At the GFN1-xTB (tight binding) level, rhombohedral bismuth selenide (P = 3 GPa) (remark: without LO-TO splitting) shows a highest optical phonon frequency at Γ of 214 cm⁻¹. Experimentally, Bi2Se3 (R-3m) at ambient pressure has a highest zone-centre phonon of 177.7 cm⁻¹ (4 K, Raman scattering).
At the DFT (PBEsol) level, wurtzite gallium nitride (remark: without LO-TO splitting) shows a highest optical phonon frequency at Γ of 698 cm⁻¹. In the lab, it shows a highest zone-centre phonon of 692 cm⁻¹ (300 K, inelastic x-ray scattering).
According to SevenNet-l3i5 (machine-learned potential), InGa3N4 in P-4m2 (-1.2% biaxial strain in the (001) plane) (remark: without LO-TO splitting) has a highest optical phonon frequency at Γ of 653 cm⁻¹.
At the r²SCAN+rVV10 level, Zn2SeTe in P3m1 (remark: without LO-TO splitting) shows a highest optical phonon frequency at Γ of 214 cm⁻¹.
According to PET-OMAD-S (machine-learned potential), B2 ScAl in Pm-3m (remark: without LO-TO splitting) has a highest optical phonon frequency at Γ of 293 cm⁻¹.
At the PBE+D3(BJ) level, α-beryllium bromide (remark: without LO-TO splitting) shows a highest optical phonon frequency at Γ of 590 cm⁻¹. As measured, it has a highest zone-centre phonon of 585 cm⁻¹ (powder, Raman spectroscopy).
At the DFT (PBEsol) level, InAl3O6 in R-3 (on the lattice of GaAl3O6) (remark: without LO-TO splitting) shows a highest optical phonon frequency at Γ of 792 cm⁻¹.
According to PET-OMat-S (machine-learned potential), Y6ScInN8 in P2/m (remark: without LO-TO splitting) has a highest optical phonon frequency at Γ of 559 cm⁻¹.
According to GFN1-xTB (tight binding), a two-dimensional crystal of MoSSe (remark: without LO-TO splitting) has a highest optical phonon frequency at Γ of 374 cm⁻¹.
According to PET-OMat-S (machine-learned potential), LaAu in Cmcm ((001) plane strained biaxially by -0.5%) (remark: without LO-TO splitting) has a highest optical phonon frequency at Γ of 115 cm⁻¹.
According to DFT (PBEsol), SrIn2P2 in P6_3/mmc (remark: without LO-TO splitting) has a highest optical phonon frequency at Γ of 276 cm⁻¹.
According to DFT (PBEsol), PdO (palladium oxide) in P4_2/mmc (in the unit cell of NiO) (remark: without LO-TO splitting) has a highest optical phonon frequency at Γ of 910 cm⁻¹.
According to MS2, rock-salt LaP in Fm-3m (remark: without LO-TO splitting) has a highest optical phonon frequency at Γ of 156 cm⁻¹.
According to PBEsol+D3, SrMgSe2 in R-3m ((0001) plane strained biaxially by -0.75%) (remark: without LO-TO splitting) has a highest optical phonon frequency at Γ of 269 cm⁻¹.
According to DFT (PBEsol), A15 Nb3Si in Pm-3n (at 6 GPa) (remark: without LO-TO splitting) has a highest optical phonon frequency at Γ of 290 cm⁻¹.
According to PET-MAD-S 1.6 (machine-learned potential), Cr3MoO12 in P4mm (remark: without LO-TO splitting) has a highest optical phonon frequency at Γ of 1034 cm⁻¹.